| Crystal | Symmetry | System | Functional | Remark | Result | experiment |
|---|---|---|---|---|---|---|
| Ti2Pt2GeSi | P-4m2 | +2.4% biaxial strain in the (001) plane | TPSS | - | calculated lowest direct bandgap 0.851 eV | - |
| trigonal ordered MgSe0.5Te0.5 | P3m1 | [0001]–[1-100] shear strain: +2.25% | PBE0 | - | calculated lowest direct bandgap 3.275 eV | - |
| monoclinic BaBiO3 | C2/m | - | r2SCAN | - | calculated lowest direct bandgap 1.275 eV | - |
| In2Ga3P4Sb | R3m | +1.6% biaxial strain in the (0001) plane, other dimensions held | PBE0 | - | calculated lowest direct bandgap 0.915 eV; strain energy per atom 6.481 meV atom⁻¹; avg. in-plane stress (+ = tension) 2.615 GPa | - |
| monoclinic Ag2CdSiSe3Te | Cm | biaxially strained by -3% in the (100) plane | HSE06 | - | calculated lowest direct bandgap 1.237 eV; strain energy per atom 10.84 meV atom⁻¹; avg. in-plane stress (+ = tension) -2.050 GPa | - |
| tetragonal Ga6P2As3Sb | P-4m2 | biaxially strained by +1% in the (001) plane | B3PW91 | - | calculated lowest direct bandgap 1.501 eV | - |
| tetragonal Sr2Ca2SbBiO | I4mm | uniaxial strain ε = -1% along [001] | PBEsol | - | calculated lowest direct bandgap 0.798 eV | - |
| CaAl2B2O7 | R32 | at 4 GPa | r2SCAN+D4 | - | calculated lowest direct bandgap 5.534 eV | - |
| tetragonal Zr2N2O | I4/mmm | - | WC | - | calculated lowest direct bandgap 1.883 eV | - |
| triclinic zinc metatitanate | P-1 | - | HISS | - | calculated lowest direct bandgap 6.019 eV | ZnTiO3 (R-3): band gap = 3.1 eV |
| Al2CTe | I-42d | - | rSCAN | - | calculated lowest direct bandgap 1.081 eV | - |
| tetragonal BaMg2P2 | I4/mmm | - | PBEsol | - | calculated lowest direct bandgap 1.103 eV | - |
| BaAg2Te2 | P-3m1 | - | HSE06 | - | calculated lowest direct bandgap 1.764 eV; directionally averaged hole effective mass (harmonic mean) 0.257 m_0 | - |
| c-boron nitride | - | - | revM11 | - | calculated lowest direct bandgap 16.04 eV | BN (hexagonal (layered), P63/mmc): smallest direct gap = 6.42 eV (film, 300 K, photocurrent excitation spectroscopy) |
| AgCuCdSiTe4 | I-4 | +2% biaxial strain in the (110) plane | r2SCAN | - | calculated lowest direct bandgap 0.465 eV | - |
| rutile germanium dioxide | - | uniaxial strain ε = -2% along [110] | r2SCAN | - | calculated lowest direct bandgap 2.640 eV | unstrained GeO2 (rutile, P42/mnm): band gap = 4.68 eV |
| PbTi2O5 | Pmmn | - | DSH | - | calculated lowest direct bandgap 5.006 eV | - |
| rhombohedral LuScB2O6 | R-3 | uniaxial strain ε = -1% along [0001] | CAM-B3LYP | - | calculated lowest direct bandgap 9.976 eV; strain energy per atom 0.491 meV atom⁻¹; σ_uniaxial (tensile > 0) -1.469 GPa | - |
| Ra2ZnSeO6 | Fm-3m | on the lattice of Ra2ZnTeO6 | HISS | doubtful | calculated lowest direct bandgap 1.810 eV | - |
| LiTiPdAl | F-43m | - | PBE0 | - | calculated lowest direct bandgap 2.249 eV | - |
| cubic Sr3BiBr3 | Pm-3m | - | HSE06 | - | calculated lowest direct bandgap 2.232 eV; directionally averaged hole effective mass (harmonic mean) 0.326 m_0 | - |
| tetragonal ordered AlAs0.25Sb0.75 | I-42m | - | HSE06 | - | calculated lowest direct bandgap 1.675 eV | - |
| orthorhombic Fr2Cs6Te3Se | Fmm2 | - | DD-RSH-CAM | - | calculated lowest direct bandgap 3.490 eV | - |
| Na2LiTlI4 | Cmmm | +1% biaxial strain in the (010) plane, other dimensions held | HSE06 | - | calculated lowest direct bandgap 4.095 eV | - |
| NOIF4 | I4cm | at 3 GPa | DD-r2SCANH | - | calculated lowest direct bandgap 3.334 eV | - |
| trigonal lanthanum yttrium oxide | P-3m1 | +2% strain along the [0001] axis, no transverse cell relaxation | HSE06 | - | calculated lowest direct bandgap 5.527 eV | - |
| monoclinic Al2S2Se | Cc | - | HSE06 | - | calculated lowest direct bandgap 3.979 eV; directionally averaged hole effective mass (harmonic mean) 1.599 m_0 | - |
| trigonal ZrPtS3Te | P3m1 | biaxially strained by -1% in the (0001) plane | HSE06+D3(BJ) | - | calculated lowest direct bandgap 0.998 eV; strain energy per atom 2.302 meV atom⁻¹; avg. in-plane stress (+ = tension) -1.721 GPa | - |
| tetragonal silver tungsten sulfide | I-42m | uniaxial strain ε = +3% along [100] | HSE06 | - | calculated lowest direct bandgap 2.435 eV | - |
| trigonal AuAlS2 | P3m1 | - | HSE12 | - | calculated lowest direct bandgap 2.777 eV | - |
| GaInAl2O6 | P-3m1 | - | HSE06 | - | calculated lowest direct bandgap 4.639 eV | - |
| MgCd2S3 | P-3m1 | -0.5% biaxial strain in the (0001) plane | r2SCANh | - | calculated lowest direct bandgap 2.602 eV | - |